DFT results

LuNbO₄ (P4̄m2); PBEsol (remark: without LO-TO splitting); top zone-centre optical mode 643 cm⁻¹
double perovskite Ba2NiMoO6 (Fm-3m); r2SCAN (remark: not the ground state; without LO-TO splitting); top zone-centre optical mode 764 cm⁻¹
PtWO₄ (P2/c); PET-OMat-S (machine-learned potential) (remark: without LO-TO splitting); top zone-centre optical mode 692 cm⁻¹
TiSe₂ (P4₂/nmc), at p = 8 GPa; GFN1-xTB (tight binding) (remark: doubtful; without LO-TO splitting); top zone-centre optical mode 215 cm⁻¹
Ga₃AsSb₂ (I4̄m2), -1.2% axial strain in the [001] direction; PBEsol (remark: doubtful: the differences between the cells may be largely numerical noise or rounding; without LO-TO splitting); top zone-centre optical mode 237 cm⁻¹
WMoS₂Te₂ (P3m1), +3% isotropic strain within the (0001) plane; PET-OMat-S+D3(BJ) (machine-learned potential) (remark: without LO-TO splitting); top zone-centre optical mode 402 cm⁻¹
2H-SiC, +1.5% isotropic strain within the (0001) plane; PBE (remark: without LO-TO splitting); top zone-centre optical mode 801 cm⁻¹ [experimental value: unstrained SiC (3C (zinc blende), F-43m): highest zone-centre phonon 797.5 cm⁻¹ (292 K, FTIR reflectance)]
InGaN₂ (P4̄m2); PBE+D3(BJ) (remark: without LO-TO splitting); top zone-centre optical mode 606 cm⁻¹
Ge3Si3N8 (P-6); r2SCAN (remark: without LO-TO splitting); top zone-centre optical mode 1003 cm⁻¹
SnSSe (P3̄m1), +0.5% isotropic strain within the (0001) plane; PET-MAD-S 1.6+D3(BJ) (machine-learned potential) (remark: without LO-TO splitting); top zone-centre optical mode 335 cm⁻¹
Ti₂IrNiSi₂ (P2₁/m); PET-OMat-S (machine-learned potential) (remark: without LO-TO splitting); top zone-centre optical mode 412 cm⁻¹
Na₆NP (P6̄m2); PET-MAD-S 1.6 (machine-learned potential) (remark: without LO-TO splitting); top zone-centre optical mode 303 cm⁻¹
Al₃GaAs₄ (P4̄3m); PBEsol (remark: without LO-TO splitting); top zone-centre optical mode 372 cm⁻¹
Ca₂OsH₆ (Fm3̄m), +2% isotropic strain within the (110) plane; PBEsol (remark: without LO-TO splitting); top zone-centre optical mode 1925 cm⁻¹
NbP (I4₁md), under biaxial strain of +1.5% in the (100) plane, other dimensions fixed; PBE (remark: without LO-TO splitting); top zone-centre optical mode 372 cm⁻¹ [experimental value: unstrained NbP (I41md): highest zone-centre phonon 391 cm⁻¹ (single crystal, Raman at room temperature)]
AlB₅P₆ (Amm2); GFN1-xTB (tight binding) (remark: without LO-TO splitting); top zone-centre optical mode 994 cm⁻¹
Pb2ZrTiO6 (P4/mmm); SevenNet-0 (machine-learned potential) (remark: without LO-TO splitting); top zone-centre optical mode 713 cm⁻¹
Ti₂S₂Te (I4₁md); PET-OMat-S (machine-learned potential) (remark: without LO-TO splitting); top zone-centre optical mode 370 cm⁻¹
Sc₂AlN₃ (Immm), strained +4.5% in shear between [001] and [100]; PET-OMAD-S (machine-learned potential) (remark: without LO-TO splitting); top zone-centre optical mode 655 cm⁻¹
Y₂Sc₃GaN₆ (C2/m); PBE (remark: without LO-TO splitting); top zone-centre optical mode 597 cm⁻¹
MgScS2I (I-4m2), on the lattice of MgScSe2I; PET-MAD-S 1.6+D3(BJ) (machine-learned potential) (remark: without LO-TO splitting); top zone-centre optical mode 307 cm⁻¹
BN (F-43m); PBE (remark: without LO-TO splitting); top zone-centre optical mode 1028 cm⁻¹ [experimental value: highest zone-centre phonon 1054 cm⁻¹]
c-BAs, +1% isotropic strain within the (001) plane; PBE (remark: without LO-TO splitting); top zone-centre optical mode 670 cm⁻¹ [experimental value: unstrained BAs (zinc blende, F-43m): highest zone-centre phonon 698 cm⁻¹ (single crystal, 294 K, Raman spectroscopy)]
wurtzite AlN (P63mc), +2.4% biaxial strain in the (11-20) plane; MEAM (force field) (remark: without LO-TO splitting); top zone-centre optical mode 780 cm⁻¹ [experimental value: AlN (F-43m): highest zone-centre phonon 646 cm⁻¹ (film, infrared spectroscopic ellipsometry)]